{"formula": "Ba1 Hf1 La1 O6 Sr1", "sg": "Cm, No. 8", "xc": "LDA", "remark": "doubtful: it includes the strain energy of another functional's geometry", "alloy formation enthalpy from the C2/m parent compounds Ba2LaHfO6 and Sr2LaHfO6 [meV/atom]": 3.700}
{"formula": "lithium metaborate", "sg": "Cc, No. 9", "xc": "r2SCAN", "lowest zone-center optical phonon frequency (negative if imaginary) [cm^-1]": 70.21, "ε_∞ (isotropic average)": 2.452, "direction-averaged n(0)": 1.566}
{"formula": "Cu1 Sn1 Sr1", "sg": "P63/mmc, No. 194", "case": "on the lattice of SrCuGe", "xc": "HSE06", "calculated VBM–CBM gap [eV]": 0.0}
{"formula": "Mn2 Sn1", "sg": "I4/mmm, No. 139", "xc": "HSE06", "remark": "doubtful: it relaxed to a cell whose proportions differ from the given one's by over 8%", "electronic density of states near the Fermi level (within about 0.2 eV) [states/eV per atom]": 0.343, "spin polarization near E_F [%]": -34.05, "arithmetic mean of the Voigt and Reuss shear moduli [GPa]": 31.20, "VRH-averaged elastic modulus E [GPa]": 81.25, "C11 [GPa]": 91.29, "C12 [GPa]": 53.55}
{"formula": "chalcopyrite zinc silicon phosphide", "case": "-2% uniaxial strain along [110]", "xc": "HSE12s", "calculated E_g^dir [eV]": 2.038, "E_strain [meV/atom]": 3.615, "tension-positive uniaxial stress [GPa]": -3.064, "measured": "unstrained ZnSiP2 (I-42d): smallest direct gap 3.03 eV (80 K, thermoreflection)"}
{"formula": "ZnHgTi2O6", "sg": "R3", "xc": "PBEsol", "formation enthalpy [eV atom⁻¹]": -2.2}
{"formula": "Al1 Mg1 Ni2", "sg": "Fm-3m, No. 225", "xc": "PET-OMAD-S (machine-learned potential)", "remark": "without LO-TO splitting", "highest phonon wavenumber at q = 0 (without LO–TO splitting) [cm^-1]": 345}
{"formula": "Al1 Au1 S2", "sg": "R-3m, No. 166", "xc": "mBJ", "remark": "doubtful", "direction-averaged hole mass m_h (harmonic mean) [m_0]": 1.657}
{"formula": "Ge1 Lu1 Te3", "sg": "P-31m, No. 162", "xc": "HSE06+D3(BJ)", "average volume per atom [Å³ per atom]": 31}
{"formula": "Al3 Pd4", "sg": "Immm, No. 71", "xc": "PET-OMat-S (machine-learned potential)", "formation enthalpy [eV atom⁻¹]": -0.7}
{"formula": "Ir2 Rh1 Ta3 Zr6", "sg": "Cmmm, No. 65", "case": "+0.75% biaxial strain in the (100) plane", "xc": "HSE06", "calculated VBM–CBM gap [eV]": 0.0}
{"formula": "Cr1 Sc5", "sg": "Cmmm, No. 65", "xc": "r2SCAN", "remark": "not the ground state", "density [g/cm^3]": 3.328, "⟨d_NN⟩ [Å]": 2.954, "unit-cell parameter a [Å]": 5.044, "length of lattice vector b [Å]": 15.80, "c [Å]": 3.465, "d_avg (Sc site to first-shell neighbours) [Å]": 3.291}
{"formula": "GaAl3N4", "sg": "C2/m", "case": "at 12 GPa", "xc": "HSE06", "calculated E_g^dir [eV]": 5.308, "measured": "Al0.75Ga0.25N (alloy, wurtzite, P63mc): band gap 5.25 eV (film, 300 K, deep-UV photoluminescence)"}
{"formula": "CaZn2P", "sg": "Cm", "xc": "LDA", "average volume per atom [Å³ per atom]": 19}
{"formula": "Ca2 Mg1 N1 P1", "sg": "P4/mmm, No. 123", "xc": "PBEsol", "formation enthalpy [eV atom⁻¹]": -1.0}
{"formula": "Co1 Fe1 V1 Zn1", "sg": "F-43m, No. 216", "xc": "SevenNet-l3i5 (machine-learned potential)", "remark": "without LO-TO splitting", "highest phonon wavenumber at q = 0 (without LO–TO splitting) [cm^-1]": 253}
{"formula": "O1 Pd1 Ti2 Zr1", "sg": "I4/mcm, No. 140", "xc": "OFR2", "electronic density of states near the Fermi level (within about 0.2 eV) [states/eV per atom]": 0.836}
{"formula": "orthorhombic copper germanate", "xc": "MS0", "remark": "not the ground state", "highest spin moment of any atom [Bohr magnetons]": 0.728}
{"formula": "ZrMo2O8", "sg": "Pmn21", "case": "+2% uniaxial strain along [010]", "xc": "MGGAC", "calculated E_g^dir [eV]": 4.007}
{"formula": "Na2 Si1 Te4 Zn1", "sg": "I-4, No. 82", "xc": "r2SCAN", "average volume per atom [Å³ per atom]": 33}
{"formula": "Au1 La1 Te1", "sg": "P4/nmm, No. 129", "xc": "PET-OMat-S (machine-learned potential)", "C44 [GPa]": 1.79, "isotropic Poisson ratio (VRH)": 0.436}
{"formula": "Au1 In1 Ni1", "sg": "F-43m, No. 216", "xc": "HSE06", "calculated VBM–CBM gap [eV]": 0.0}
{"formula": "BaSrCd4In2Ga2", "sg": "Amm2", "xc": "PET-OMat-S (machine-learned potential)", "arithmetic mean of the Voigt and Reuss shear moduli [GPa]": 19.34, "VRH-averaged elastic modulus E [GPa]": 49.67, "isotropic Poisson ratio (VRH)": 0.284, "polycrystalline longitudinal sound velocity [km s⁻¹]": 3.171, "transverse sound velocity v_t of the polycrystalline aggregate [km s⁻¹]": 1.741, "elastic Debye temperature θ_D [K]": 192.2}
{"formula": "delafossite CuAlO2", "sg": "R-3m", "case": "+2% biaxial strain in the (10-10) plane", "xc": "LDA", "lowest zone-center optical phonon frequency (negative if imaginary) [cm^-1]": 161.8, "ε_∞ (isotropic average)": 5.696, "direction-averaged n(0)": 2.387, "measured": "unstrained CuAlO2 (R-3m): electronic permittivity 3.6 (single crystal, along c, refractive index from interference fringes)"}
{"formula": "Al1 N2 Y1", "sg": "C2/m, No. 12", "xc": "r2SCAN", "average volume per atom [Å³ per atom]": 14}
{"formula": "Cu4 Hf1 Sc1", "sg": "P4/mmm, No. 123", "xc": "HSE06", "formation enthalpy [eV atom⁻¹]": -0.2}
{"formula": "As4 Ga2 Si1 Zn1", "sg": "I-42m, No. 121", "case": "+2% biaxial strain in the (100) plane, other dimensions held", "xc": "HSE06", "calculated VBM–CBM gap [eV]": 1.3}
{"formula": "Ag4 Sb1 Sn1", "sg": "P4/mmm, No. 123", "case": "+1% biaxial strain in the (110) plane", "xc": "PBEsol", "average volume per atom [Å³ per atom]": 20}
{"formula": "V2Se5", "sg": "P21/m", "xc": "r2SCAN+D3(BJ)", "density [g/cm^3]": 5.140, "⟨d_NN⟩ [Å]": 2.366, "unit-cell parameter a [Å]": 7.736, "length of lattice vector b [Å]": 4.854, "c [Å]": 8.570, "β (conventional cell) [deg]": 94.19}
{"formula": "As4 Ca3 Ga2", "sg": "C2/c, No. 15", "xc": "MACE-MPA-0 (machine-learned potential)", "remark": "without LO-TO splitting", "highest phonon wavenumber at q = 0 (without LO–TO splitting) [cm^-1]": 241}
{"formula": "B1 Fe6 Si2", "sg": "P-62m, No. 189", "xc": "r2SCAN+rVV10", "average volume per atom [Å³ per atom]": 11}
{"formula": "Au4 Ru2 Sc3 Zr3", "sg": "I4/mmm, No. 139", "xc": "LDA", "average volume per atom [Å³ per atom]": 18}